rhombohedral chromic chloride
functional: HSE06
max. atomic spin moment ms: 3.007 μ_B
experiment: ordered moment = 2.86 μB (single crystal, for Cr, 5.5 K, single-crystal neutron diffraction)

Ca2YAu2AgIn3 (Amm2), (010) surface, 6.8 Å film
functional: MGGAC
work function: 3.09 eV

monoclinic YAu6Al (C2/m)
functional: r2SCAN
average volume per atom: 18.3 Å^3/atom

tetragonal AuCu2 (I4/mmm), (110) slab, slab thickness = 8.6 Å
functional: HISS+SOC
electronic DOS in a window of about ±0.2 eV centered on the Fermi energy: 0.229 states/eV per atom

trigonal ordered Hf0.5Ti0.5S0.25Se1.75 (P3m1)
functional: rVV10
C44: 11.91 GPa
νH: 0.241

monoclinic ordered CuHg2AlTe1.5Se2.5 (Pm)
functional: HSE06
remark: doubtful: it includes the strain energy of another functional's geometry
energy relative to the composition-weighted average of CuHg2AlTe4 and CuHg2AlSe4 in their Pmn21 forms: 20.88 meV/atom

Ca6Zn5Sn (Immm), (001) surface, 7.7 Å film
functional: LDA
electronic DOS in a window of about ±0.2 eV centered on the Fermi energy: 0.729 states/eV per atom

Mg3ZrCu4 (R-3m), Ti substituting for Zr, 1 in 4
functional: rev-vdW-DF2
electronic DOS in a window of about ±0.4 eV centered on the Fermi energy: 0.452 states/eV per atom